Simulation summary

| Compound | Symmetry | Case | Method | Remark | Result | experimental value |
|---|---|---|---|---|---|---|
| PtRe2Se2Te4 | P-6m2 | - | mBEEF | doubtful: it includes the strain energy of another functional's geometry | formation energy per atom 0.18 eV atom⁻¹ | - |
| CF2Sc2 | R-3m | [11-20]–[0001] shear strain: +2.25% | r2SCAN+D3(BJ) | - | energy relative to the unstrained structure 0.292 meV atom⁻¹; shear stress component 0.327 GPa | - |
| AgAu2Sn4 | R-3m | - | PET-OMAD-S (machine-learned potential) | - | formation energy per atom -0.13 eV atom⁻¹ | - |
| BaCrO4 | I4_1/a | under 5 GPa pressure | LDA | - | electron effective mass 3.32 m0 | - |
| α-O | C2/m | under 4.5 GPa pressure | PBEsol+SOC | - | highest spin moment of any atom 0.807 Bohr magnetons; highest atom-resolved orbital moment mL in absolute value 0.001 Bohr magnetons | - |
| scheelite-type BaMoO4 | I41/a | -3% biaxial strain in the (001) plane | r2SCAN | - | calculated minimum direct energy gap 4.554 eV | unstrained BaMoO4 (scheelite, I41/a): optical gap = 4.47 eV (powder, ball-milled 30 min at 850 rpm, crystallite size 27 nm, UV-Vis absorption) |
| Ga5PtU | P4/mmm | - | PBEsol+SOC | doubtful | net magnetic moment μ 0.07 μB per atom | - |
| In2MgSe2Te2 | C2 | - | OFR2 | doubtful: it includes the strain energy of another functional's geometry | formation energy per atom -0.67 eV atom⁻¹ | - |
| InAlPSb | Pmmm | on the lattice of InGaPSb | HSE06 | doubtful | Fermi-surface average of vF 10.91 10⁵ m/s | - |
| BaFSbTe2 | P4/mmm | - | r2SCAN | - | average DOS within approximately ±0.2 eV of the Fermi level 0.001 states/eV per atom; VRH shear modulus G 24.43 GPa; polycrystalline Young's modulus (Hill) 62.58 GPa; elastic stiffness c11 108.2 GPa; elastic stiffness c12 19.64 GPa; elastic stiffness c13 15.83 GPa | - |
| BMg2N3Zn | P6_3/mmc | -2.25% isotropic strain within the (0001) plane | LDA | - | mh* (harmonic average over directions) 0.473 m0 | - |
| CdHfO5Si | C2/c | - | MS2 | - | electron effective mass 0.43 m0 | - |
| Bi5InSr2 | Cmmm | [100]–[010] shear strain: +6.75% | HSE06 | doubtful | average DOS within approximately ±0.2 eV of the Fermi level 0.453 states/eV per atom; energy relative to the unstrained structure 13.20 meV atom⁻¹ | - |
| Co2Ga3 | P-3m1 | +2% [0001] uniaxial strain | MS2 | - | calculated bandgap 0.00 eV | - |
| B2Ir3Pu | P6/mmm | under biaxial strain of +2.4% in the (0001) plane, other dimensions fixed | MACE-MPA-0 (machine-learned potential) | without LO-TO splitting | maximum zone-center phonon frequency (no LO-TO splitting) 598 cm-1 | - |
| ordered CaHf0.5Ti0.5O3 | I4/m | - | HSE06 | - | volume 12.0 Å³ per atom | - |
| Pb3S4Se2Sn3 | P3m1 | - | MACE-MPA-0 (machine-learned potential) | - | VRH shear modulus G 17.45 GPa; polycrystalline Young's modulus (Hill) 46.69 GPa; elastic stiffness c11 72.73 GPa; elastic stiffness c12 32.87 GPa; elastic stiffness c13 39.53 GPa; elastic stiffness c33 63.71 GPa | - |
| AgCs4Li3Te8Ti2 | C2 | -2% isotropic strain within the (001) plane | r2SCAN | - | electron effective mass 1.69 m0 | - |
| Li2RaSe4Si | I-42m | - | r2SCAN | - | formation energy per atom -1.40 eV atom⁻¹ | - |
| ordered Ba0.5Sr0.5CoO3 | P-6m2 | - | r2SCAN | - | average DOS within approximately ±0.2 eV of the Fermi level 0.382 states/eV per atom; spin polarization P close to the Fermi level -99.97 %; highest spin moment of any atom 0.789 Bohr magnetons; total energy with respect to the P4/mmm structure -124.9 meV atom⁻¹ | - |
| TiPt2S2Se4 | Cm | +4.5% shear strain between [100] and [010] | r2SCAN50 | - | calculated minimum direct energy gap 3.472 eV | - |
| SSc2Si | R-3m | - | SCAN+rVV10 | - | average DOS within approximately ±0.2 eV of the Fermi level 0.276 states/eV per atom; Fermi-surface average of vF 4.825 10⁵ m/s | - |
| ordered Sr0.5Ca0.5Pt3In2 | P6/mmm | - | SCAN | doubtful: it includes the strain energy of another functional's geometry | formation energy per atom -0.76 eV atom⁻¹ | - |
| La2Ni4Tl3Zn | P-4m2 | - | MVS | - | average DOS within approximately ±0.2 eV of the Fermi level 0.894 states/eV per atom | - |
| C10H10Cl4N2Pt | C2/m | at 3 GPa | r2SCAN+rVV10+SOC | - | volume 10.2 Å³ per atom | C10H10Cl4N2Pt (C2/m) at ambient pressure: volume = 11.74 Å³/atom (173 K, diffraction) |
| HgKRbSb | F-43m | - | r2SCAN | - | average DOS within approximately ±0.2 eV of the Fermi level 0.558 states/eV per atom; Fermi-surface average of vF 3.416 10⁵ m/s; total energy with respect to the P-6m2 structure 16.33 meV atom⁻¹ | - |
| CaSb2Sc | I4/mmm | +1.2% isotropic strain within the (001) plane | HSE06 | - | volume 29.0 Å³ per atom | - |
| CsLaOTe | R3m | - | SevenNet-0 (machine-learned potential) | - | formation energy per atom -1.95 eV atom⁻¹ | - |
| CuInSn | Fmm2 | - | PET-OMAD-S (machine-learned potential) | - | VRH shear modulus G 19.29 GPa; polycrystalline Young's modulus (Hill) 52.60 GPa; highest Γ-point phonon frequency of the simulation cell 171.2 cm-1; E − E(P42/mmc ordering) -0.002 meV atom⁻¹; Poisson's ratio from the Hill-averaged bulk and shear moduli 0.363; polycrystalline longitudinal sound velocity 3.388 km s⁻¹ | - |
| NiHf | Pm-3m | on the lattice of NiTi | mBEEF | - | average DOS within approximately ±0.2 eV of the Fermi level 0.737 states/eV per atom; Fermi-surface average of vF 5.833 10⁵ m/s; highest spin moment of any atom 0.000 Bohr magnetons | - |
| P4Ta2O11 | P-1 | - | PBEsol | - | formation energy per atom -2.12 eV atom⁻¹ | - |
| TaNb | Pmm2 | - | r2SCAN+SOC | - | average DOS within approximately ±0.4 eV of the Fermi level 1.349 states/eV per atom; E − E(Fd-3m ordering) -3.259 meV atom⁻¹ | - |